DFT results

Within LDA, CoAu6Si (P4/mmm) (remark: doubtful) is found to have a lattice parameter a of 4.062 angstrom and a unit-cell edge length c of 7.619 angstrom.
orthorhombic SrZnO2 (Pnma, No. 62) was studied in PBEsol (remark: doubtful: this method may have relaxed the cell to another structure than the given one), where its volume equals 13.1 Å3/atom. In experiments on it, the volume is 13.90 Å³/atom (diffraction).
Within PBE, trigonal GaAlBN3 (P3m1, No. 156) (under 3 GPa pressure) is found to have an electron band mass of 0.38 m_0.
Ta2Mo2SeTe7 (Pm) was studied in MACE-MPA-0 (machine-learned potential) (remark: doubtful: it includes the strain energy of another functional's geometry), where its formation energy from the elements equals -0.39 eV per atom.